First-principles data

G0W0 with spin-orbit coupling gives Zr(SeO3)2 (P21) a computed band gap of 6.63 eV. HSE06 gives PbSb2O6-type SrSb2O6 (P-31m) a computed band gap of 4.88 eV. When it is measured, the band gap is 5.0 eV (powder, optical). r2SCAN predicts that CaPt3Si2 (C2/m) has a computed band gap of 0.00 eV. HSE06 gives CuLuSeTe (P3m1) a computed band gap of 1.39 eV. HSE06 gives HfLi2Mg2Se5 (C2/m) a computed band gap of 2.13 eV. HSE06 gives BaAu2Se2 (I41/amd) a computed band gap of 2.32 eV. HSE06 predicts that Cd4P2Se (P42/nmc) has a computed band gap of 0.69 eV. HSE06 gives Pb2InSbO6 (R3) a computed band gap of 2.92 eV.